Simulation summary

Q: What does PBEsol give for trigonal WTi (No. 156)?
A: The volume is 16.2 Å^3/atom.

Task: estimate the LDA result for tetragonal TaBiBa2O6 (No. 87).
Answer: volume 15.1 Å^3/atom

Q: What does PBEsol give for tetragonal PbSnSeTe (No. 123) (+3% strain along [001], no Poisson relaxation)?
A: The mean distance to the closest neighbouring atom is 3.100 Å, the shortest Pb nearest-neighbour distance is 3.100 Å and the longest Pb–X distance (X = first-shell neighbor) is 3.209 Å.

Task: estimate the PBEsol result for cubic SnP2 (No. 205).
Answer: density ρ 4.811 g cm⁻³, mean distance to the closest neighbouring atom 2.320 Å, unit cell dimension a 6.294 Å and average of the 6 shortest interatomic distances from the Sn site 2.676 Å

Q: What does r²SCAN give for monoclinic TiSiO4 (No. 3) (shear strain of +4.5% between the [100] and [001] directions) (remark: doubtful)?
A: The reciprocal of the direction-averaged inverse hole effective mass is 2.579 m_0.

Q: What does PBEsol give for trigonal Ge7Si (No. 156)?
A: The formation energy per atom is 0.01 eV/atom.

In the lab, Mg2Si (Fm-3m) shows a volume of 21.34 Å³/atom (diffraction).
Task: estimate the r²SCAN result for cubic Mg2Si.
Answer: volume 21.2 Å^3/atom

Q: What does optB88-vdW give for orthorhombic Mo2WNbSe8 (No. 25) (remark: doubtful)?
A: The density of states within about 0.4 eV of the Fermi energy is 0.263 states/eV per atom.